At the DFT (r2SCAN) level, tetragonal intermetallic Zr₂TiCu (P4/mmm, No. 123) shows a mean atomic volume of 18.7 Å³/atom.
At the hybrid DFT (HSE06) level, hexagonal rubidium zinc arsenide RbZnAs (P6₃/mmc, No. 194) shows a mean atomic volume of 28.9 Å³/atom.
At the PET-OMat-S (machine-learned potential) level, trigonal intermetallic MgYAlPb₂ (P3m1, No. 156) shows a mean atomic volume of 27.8 Å³/atom.
Experimentally, unstrained KF (Fm-3m) has a volume of 19.11 Å³/atom (diffraction). According to DFT (r2SCAN), cubic KF (potassium fluoride) (Fm3̄m, No. 225) (+1.6% biaxial strain in the (111) plane) has a mean atomic volume of 19.1 Å³/atom.